First-principles data

According to DFT-HSE06, La$_{2}$ZnO$_{4}$ [Cmce, No. 64] has a volume of 14 Å³ per atom. At the DFT-r2SCAN level, Cu2Al2TeS3 [C2] (temperature: 600, carriers: holes, doping: 19) shows an AMSET-calculated p-type mobility at 600 K along the axis with the second-highest mobility of 9 cm²/Vs, a fraction of hole scattering due to polar phonons in the pure crystal at 600 K of 96 %, an intrinsic hole–polar-phonon scattering rate at 600 K of 110.7 per ps, an AMSET-calculated mobility at 600 K for a hole concentration of 10¹⁹ cm⁻³ of 6 cm²/Vs, an electrical conductivity σ computed with AMSET for 10¹⁹ cm⁻³ hole doping at 600 K of 10 S/cm and a peak thermoelectric power factor (PF) for holes along the most favorable axis calculated with AMSET at 600 K of 12.2 μW/(cm K²). According to r2SCAN+U, the (1 0 0) surface of TlMoF$_{4}$ [C2/c, No. 15] has a surface energy per unit area of 0.3 J/m2. According to DFT-HSE06, La$_{3}$Al$_{5}$O$_{12}$ [Ia-3d, No. 230] has a magnetic moment per atom of 0.0 Bohr magnetons per atom. According to DFT-r2SCAN, Ti$_{5}$B$_{6}$ [Cmmm, No. 65] has a bulk modulus B$_{0}$ of 226 GPa. At the r2SCAN+rVV10 level, Cd$_{3}$Te$_{2}$Se [Cc, No. 9] shows a magnetic moment per atom of 0.0 Bohr magnetons per atom. According to DFT-r2SCAN, cementite-type Pd$_{3}$P has a ΔH$_{f}$ of -0.5 eV/atom. At the DFT-r2SCAN level, chalcopyrite MgSiP2 [I-42d] shows a r2SCAN phonon thermal conductivity in the a direction at 300 K from Boltzmann transport theory of 26.64 W/(m·K), a lattice thermal conductivity along the b axis at 300 K (BTE, r2SCAN) of 26.64 W/(m·K), a lattice thermal conductivity along [001] at 300 K obtained by solving the BTE with r2SCAN force constants of 26.03 W/(m·K), a κ-weighted median phonon MFP (r2SCAN, BTE, 300 K) of 202.3 nm, an isotropic average of the lattice thermal conductivity tensor at 300 K without isotopic disorder (phonon Boltzmann equation, r2SCAN meta-GGA) of 27.05 W/(m·K) and a 4ph scattering rate Γ$_{4ph}$ normalised by the total rate for heat-carrying modes at 300 K (BTE with r2SCAN force constants) of 6.4 %. According to DFT-r2SCAN, BaPt [Cmcm, No. 63] has a volume of 30 Å³ per atom. Experiment gives BaPt (P63/mmc) a volume of 30.01 Å³/atom (293 K, diffraction). At the HSE06 with spin-orbit coupling where it matters, at 300 K level, Zn$_{2}$GeS$_{4}$ [I-4, No. 82] shows a m*$_{DOS}$,h (HSE06) of 1.34 m_e and an n-type DOS effective mass m$_{d}$* at the HSE06 level of 0.27 m_e. At the r2SCAN+rVV10 level, Sr$_{3}$Mg$_{2}$Sb$_{4}$ [C2/m, No. 12] shows a ρ$_{calc}$ of 4.65 g/cc, a ΔE vs. competing phases of 27 meV/atom, a cohesive energy of the solid of 3.30 eV/atom and a Fermi-level density of states of 0.11 per eV per atom. At the r2SCAN+rVV10 level, NaGe$_{3}$SbTe$_{5}$ [R3m, No. 160] shows a volume of 28 Å³ per atom. At the r2SCAN+DMFT at 600 K with a fixed double counting, paramagnetic, with an assumed rate for phonons level, Mn$_{4}$Fe$_{3}$Al [Immm, No. 71] shows a DMFT-calculated specific electrical resistance at 600 K of 112 uOhm cm and a Seebeck coefficient S of the paramagnetic phase at T = 600 K from DMFT of -2 μV K⁻¹. At the ensemble Monte Carlo (on r2SCAN's valleys corrected by HSE06) level, CuSc5S8 [F-43m] shows a maximum electron drift velocity of 0.945 10⁷ cm/s, a field required for 90% of maximum electron velocity of 180 kV/cm, a Monte Carlo electron mobility along the field of 110 cm²/Vs, an average electron energy at 100 kV/cm of 0.063 eV, an average electron velocity over the first 50 nm at 100 kV/cm of 0.63 10⁷ cm/s and an electron v$_{d}$ (100 kV/cm) of 0.65 10⁷ cm/s. According to ensemble Monte Carlo (on r2SCAN's valleys corrected by HSE06), CuAu-ordered Ga$_{2}$SbAs has an electron drift velocity reduction from E$_{peak}$ to 2E_peak of 4 %, a maximum electron drift velocity of 1.35 10⁷ cm/s, a field required for 90% of maximum electron velocity of 1.0 kV/cm, a Monte Carlo electron mobility along the field of 18000 cm²/Vs and an average electron velocity over the first 50 nm at 100 kV/cm of 4.85 10⁷ cm/s. According to DFT-r2SCAN, Sc3As2Se [Immm] has a bulk modulus B$_{0}$ of 90 GPa. According to DFT-r2SCAN, chalcopyrite silver aluminum telluride (temperature: 300) has a lattice thermal conductivity along [001] at 300 K obtained by solving the BTE with r2SCAN force constants of 1.59 W/(m·K). According to DFT-r2SCAN, Cr$_{3}$Si (trichromium silicide) [Pm-3n, No. 223] has a volume of 11 Å³ per atom. In the lab, it shows a volume of 11.81 Å³/atom (diffraction). At the r2SCAN+rVV10 level, Y$_{6}$TeO$_{12}$ [R-3, No. 148] shows a largest longitudinal-mode acousto-optic figure of merit of 0.237 10⁻¹⁵ s³/kg, a Brillouin figure (n⁷p²/ρv)_max of 21.5 10⁻⁹ m² s/kg, a pressure dependence of the mean index of refraction d⟨n⟩/dP of 0.41 10⁻³ per GPa and a max. stress optical coefficient (SOC) of 4.50 per TPa. According to DFT-r2SCAN, Pd$_{2}$CuSi$_{4}$ [R-3m, No. 166] has a magnetic moment per atom of 0.0 Bohr magnetons per atom. At the DFT-HSE06 level, Mo2TeSe3 [Pbcm] shows a calculated minimum direct energy gap of 1.45 eV. When Mo2TeSe3 (alloy, P63/mmc) is measured, the optical gap is 1.42 eV (1 layer, photoluminescence peak). At the DFT-r2SCAN level, TbB$_{2}$C$_{2}$ [P4/mbm, No. 127] shows a volume of 10 Å³ per atom. Experiment gives it a volume of 10.29 Å³/atom (diffraction). At the DFT-r2SCAN level, HfTiCN [R3m, No. 160] shows a ρ$_{calc}$ of 9.55 g/cc, a ΔE vs. competing phases of 52 meV/atom, a cohesive energy of the solid of 7.37 eV/atom and a Fermi-level density of states of 0.30 per eV per atom. According to phonons alone in PBEsol, with the spins held in order, at 300 K, D019 Fe3Ga [P63/mmc] has an electron mean free path due to electron-phonon scattering at 300 K of 7.3 nm and a ρ$_{ph}$(300 K) of 38.02 uOhm cm. According to HSE06 with spin-orbit coupling where it matters, over all directions, Li2ZnSiTe4 [I-42m] (carriers: electrons) has an effective mass of electrons of 0.29 m_e. At the G0W0@r2SCAN level, ScTi2N2 [Immm] shows a τ$_{e}$ at 2 eV (G₀W₀) of 4.7 fs, an inelastic mean free path (IMFP) of 2 eV electrons from G₀W₀ of 1.2 nm, an inelastic mean free path (IMFP) of 5 eV electrons from G₀W₀ of 0.3 nm, an inelastic lifetime τ of 2 eV holes in the G0W0 approximation of 2.4 fs and a hot-hole inelastic mean free path λ$_{h}$ at 2 eV from one-shot GW of 0.6 nm. At the DFT-r2SCAN level, RbSm$_{3}$F$_{10}$ [Fm-3m, No. 225] shows a shear modulus G of 42 GPa and an elastic modulus (E) of 110 GPa. According to DFT-r2SCAN, the (0 1 5) surface of Sr$_{3}$Ga$_{8}$ [Immm, No. 71] has a surface energy per unit area of 0.8 J/m2. According to DFT-r2SCAN, Heusler TiMnCo$_{2}$ [Fm-3m, No. 225] has a magnetic moment per atom of 1.3 Bohr magnetons per atom. At the the static χ⁽²⁾, static, by perturbation theory level, SmB7O16H8 [P-1] shows a maximum static SHG coefficient for parallel polarizations of 0.00 pm/V and a static Kurtz–Perry effective NLO coefficient d$_{KP}$ of 0.00 pm/V. At the DFT-r2SCAN level, CaGeO3 wollastonite [P-1] shows a κ$_{L}$ along the highest-κ direction at 300 K (r2SCAN, BTE) of 3.07 W/(m·K). At the anisotropic Eliashberg theory in r2SCAN level, Sc$_{12}$Ni$_{5}$In [Immm, No. 71] shows a Tc within anisotropic Migdal-Eliashberg theory at the r2SCAN level of 3.1 K.